MgAg₂SiTe₄ (space group I-42m) / DFT (PBEsol) / bulk modulus K 46 GPa
K3TeH (space group Pm-3m) / PET-OMat-S (machine-learned potential) / cell volume per atom 31.3 Å3/atom
CsLaO₂ (space group R-3m) / DFT (PBEsol) / θ_D from the mean sound velocity 286.4 K
Ta2CSe2 (space group R-3m) / DFT-LDA / cell volume per atom 16.5 Å3/atom
LaZrBiO6 (space group P312) / DFT (PBEsol) (remark: without LO-TO splitting) / highest optical phonon frequency at Γ 615 1/cm
4H-SnSe₂ / BEEF-vdW / cell volume per atom 29.7 Å3/atom; vs lab value: SnSe2 (P-3m1): volume 25.74 Å³/atom (diffraction)
Y₄Cu₂LiAgC₂ (space group I4/mmm) / DFT (PBEsol) / bulk modulus K 92 GPa
PdRh₂Al₃ (space group P-3m1) / DFT (PBEsol) / ΔE_f -0.98 eV atom⁻¹
K₂TeCl₄ (space group I4/mmm) / DFT-LDA / bulk modulus K 18 GPa
Ag₅Sn (space group R32) / r2SCAN meta-GGA / ΔE_f 0.01 eV atom⁻¹
Ca2Au3Ga (space group Cm) / BEEF-vdW / ΔE_f -0.70 eV atom⁻¹
Cs₂AuAs (space group Cmcm), at p = 2 GPa / TASK / calculated direct gap E_g,dir 1.722 eV
rock-salt GaTe (space group Fm-3m), -3% uniaxial deformation along [111] / r2SCAN meta-GGA / lattice parameter along the a axis 5.839 Å / theoretical density 6.591 g/cm³ / ⟨d_NN⟩ 2.920 Å / shortest Ga nearest-neighbour distance 2.920 Å / maximum first-shell Ga–neighbour separation r_max 2.920 Å / ⟨ε_⊥⟩ 0.926 %; vs lab value: unstrained GaTe (monoclinic, C2/m): density 5.44 g/cm³
CaFePtSi₂ (space group I-4m2) / DFT (PBEsol) / electronic density of states near the Fermi level (within about 0.2 eV) 0.430 states/eV per atom / shear modulus (VRH average) 84.20 GPa / VRH-averaged elastic modulus E 209.0 GPa / elastic stiffness c11 243.3 GPa / elastic stiffness c12 93.02 GPa / elastic stiffness c13 79.31 GPa
ZnAlNO (space group Pca2₁) / DFT (PBEsol) (remark: without LO-TO splitting) / highest optical phonon frequency at Γ 742 1/cm
ordered Si₀.₅Ge₀.₁Sn₀.₄ (space group R3m), at p = 4 GPa / MACE-MPA-0 (machine-learned potential) / cell volume per atom 25.0 Å3/atom
Nb3VC2Si2 (space group Pm) / r2SCAN meta-GGA / EPC constant λ 0.543 / electronic mean free path ℓ at 300 K 4.496 nm
MgNi₂In (space group P6₃/mmc) / r2SCAN meta-GGA / phonon resistivity ρ_ph perpendicular to c at T = 300 K 12.33 μΩ·cm / c-axis resistivity due to electron-phonon scattering at 300 K 10.68 μΩ·cm / EPC constant λ 0.347 / electronic mean free path ℓ at 300 K 8.995 nm
ordered W₀.₇₅Mo₀.₂₅Se₀.₅Te₁.₅ (space group P3m1) / HSE06 hybrid DFT (remark: doubtful: it includes the strain energy of another functional's geometry) / ΔE_f -0.27 eV atom⁻¹
MoNiAl₂ (space group Fm-3m), ε_biax = +3% in the (001) plane / DFT (PBEsol) (remark: doubtful) / E_strain 15.97 meV per atom
CdHg3SSeTe2 (space group Cm) / vdW-DF2 / ΔE_f -0.12 eV atom⁻¹
RhCu (space group P4mm) / BLYP / electronic density of states near the Fermi level (within about 0.2 eV) 1.329 states/eV per atom
CsAg2RhCl6 (space group R-3) / r2SCAN meta-GGA / lattice parameter along the a axis 6.704 Å / lattice constant c 23.59 Å / theoretical density 3.605 g/cm³ / ⟨d_NN⟩ 2.540 Å
Ag2TlInI4 (space group P2/m) / r2SCAN meta-GGA (remark: doubtful) / electron effective mass 0.30 m0
Zr₂TiRh (space group P4/mmm) / r2SCAN meta-GGA / ab-plane ρ × λ 8.924 10⁻¹⁶ Ω m² / ρ_0λ along c 11.36 10⁻¹⁶ Ω m²
rutile SnO2 (space group P42/mnm), -1.2% biaxial strain in the (100) plane / r2SCAN+SOC / calculated direct gap E_g,dir 1.923 eV; vs lab value: unstrained SnO2 (P42/mnm): band gap 3.6 eV (300 K, optical)
CsRbSF6 (space group P3m1) / OFR2 / calculated direct gap E_g,dir 4.248 eV
BeCdZn₂S₄ (space group R3m) / DFT (PBEsol) / hole effective mass (harmonic mean over directions) 0.512 m0 / shear modulus (VRH average) 30.51 GPa / VRH-averaged elastic modulus E 80.63 GPa / elastic stiffness c11 115.5 GPa / elastic stiffness c12 50.65 GPa
VIrGe (space group F-43m), using the VCoGe cell parameters / HSE06 hybrid DFT / calculated direct gap E_g,dir 2.192 eV
ScV₃O₆ (space group R3) / DFT-LDA (remark: doubtful: it includes the strain energy of another functional's geometry) / ΔE_f -2.87 eV atom⁻¹
BaRhSbO₆ (space group P312) / HISS / net spin moment 0.22 μ_B/atom
CaZnBr2 (space group R-3m) / DFT (PBEsol) (remark: doubtful: two programs disagree under PBEsol) / cell volume per atom 34.3 Å3/atom